{"compound": "GaAl2As3", "space_group": "Imm2", "system": "neutral As vacancy (next to 2 Al and 2 Ga), 30 atoms per supercell, pure elements as reference", "method": "PBE+D3(BJ)", "remark": "doubtful: it includes the strain energy of another functional's geometry", "formation energy E_f [eV]": 3.79}
{"compound": "tungsten mononitride (WN)", "system": "(10-10)-oriented slab, ca. 8 Å thick, outermost tungsten exchanged for indium", "method": "PBE", "density of states within about 0.2 eV of the Fermi energy [states/eV per atom]": 0.422}
{"compound": "rock-salt nickelous oxide", "system": "(001)-oriented surface, 4.1 Å slab", "method": "PBE", "remark": "not the ground state", "max. atomic spin moment m_s [μ_B]": 1.363}
{"compound": "alpha-GeSe", "space_group": "Pnma", "system": "sheet, 4 layers", "experimental value": "GeSe (Pnma): electron affinity = 4.27 eV (ionisation energy less the band gap)", "method": "LDA", "electron affinity [eV]": 4.04}
{"compound": "KNaMg2As2", "space_group": "P4mm", "method": "PBEsol", "lattice parameter a [Å]": 4.458, "c-axis length [Å]": 7.474}
{"compound": "CuAl3", "space_group": "C2/m", "method": "PBE", "density of states within about 0.4 eV of the Fermi energy [states/eV per atom]": 0.337}
{"compound": "Y2TiAlN4", "space_group": "P-42m", "method": "AM05", "density of states within about 0.4 eV of the Fermi energy [states/eV per atom]": 0.312}
{"compound": "LaYH6O6", "space_group": "P-6", "system": "neutral Li interstitial, 28 atoms per supercell, pure elements as reference", "method": "SevenNet-l3i5 (machine-learned potential)", "formation energy E_f [eV]": -0.04}
{"compound": "Al3PAs2", "space_group": "Cc", "method": "SCAN", "remark": "doubtful: it includes the strain energy of another functional's geometry", "formation energy from the elements [eV atom⁻¹]": -0.66}
{"compound": "ordered CdSnAs0.5P1.5", "space_group": "C2", "method": "r2SCAN", "average electron effective mass [m0]": 0.05}
{"compound": "quartz-type germanium(IV) oxide", "system": "substitutional Ga on the Ge site, Ga doping level: 16.7%", "method": "PBEsol", "net spin magnetization integrated over the cell [μ_B]": 1}
{"compound": "MgInAl10", "space_group": "C2/m", "method": "MACE-MPA-0 (machine-learned potential)", "formation energy from the elements [eV atom⁻¹]": 0.05}
{"compound": "TiMo2TaS8", "space_group": "Pmm2", "system": "substitutional As on the S site (next to 1 Mo and 2 Ti), 1 out of 32", "method": "GFN1-xTB (tight binding)", "density of states within about 0.4 eV of the Fermi energy [states/eV per atom]": 0.740}
{"compound": "B20 NiSi", "space_group": "P213", "system": "neutral Si vacancy, 32-atom cell, Si-rich", "method": "PET-MAD-S 1.6 (machine-learned potential)", "formation energy E_f [eV]": -0.93}
{"compound": "PbGe3STeSe2", "space_group": "Pm", "method": "rev-vdW-DF2", "density [g/cm3]": 6.070, "average distance from each atom to its closest neighbor [Å]": 2.590, "lattice parameter a [Å]": 4.404, "lattice parameter b [Å]": 4.036, "c-axis length [Å]": 11.43, "conventional-cell β [degrees]": 90.19}
{"compound": "Li7Ag2N3", "space_group": "R-3m", "method": "GW (G0W0@PBE)", "calculated E_gap [eV]": 0.88}
{"compound": "zinc-blende GaN", "space_group": "F-43m", "system": "(110) surface, 9.5 Å film", "experimental value": "GaN (P63mc): ionisation energy = 7.5 eV (p-type; sum of electron affinity and band gap)", "method": "HSE06@PBE", "E_vac − E_VBM [eV]": 6.67}
{"compound": "AuAlSb4O12", "space_group": "P2/m", "system": "neutral Al-on-Sb antisite (site 1 of 2), 36 atoms per supercell, pure elements as reference", "method": "PBEsol", "remark": "doubtful: it includes the strain energy of another functional's geometry", "formation energy E_f [eV]": -3.66}
{"compound": "MnTiSe3", "space_group": "P1", "system": "neutral Ti vacancy, 30-atom cell, from the pure elements", "method": "rVV10", "formation energy E_f [eV]": 2.42}
{"compound": "Ba2ZrTiO6", "space_group": "Fm-3m", "system": "N substituting for O, 1 in 24", "method": "r2SCAN", "net spin magnetization integrated over the cell [μ_B]": 1, "max. atomic spin moment m_s [μ_B]": 0.582}
{"compound": "CuNiSe2", "space_group": "P3m1", "system": "neutral Ni vacancy (next to 3 Ni and 3 Se), 36 atoms per supercell, pure elements as reference", "method": "PET-OMat-S (machine-learned potential)", "formation energy E_f [eV]": 0.44}
{"compound": "ordered Sn0.2Si0.8C", "space_group": "Cm", "method": "optB88-vdW", "formation energy from the elements [eV atom⁻¹]": 0.02}
{"compound": "Ga2PSb", "space_group": "P3m1", "method": "r2SCAN+D3(BJ)", "density of states within about 0.2 eV of the Fermi energy [states/eV per atom]": 0.031}
{"compound": "ordered Mg0.25Zn0.75S0.75Se0.25", "space_group": "R3m", "system": "substitutional Ga on the Zn site (next to 4 S), 1 out of 12", "method": "PBEsol", "remark": "doubtful: the moment doesn't fit the electron count, so bands are partly filled on this k-mesh", "net spin magnetization integrated over the cell [μ_B]": 0.636, "max. atomic spin moment m_s [μ_B]": 0.177}